Na4HgP2 (space group R-3m) by PBEsol -> V/N 25.9 Å³/atom; vs experimental value: volume = 26.32 Å³/atom (diffraction)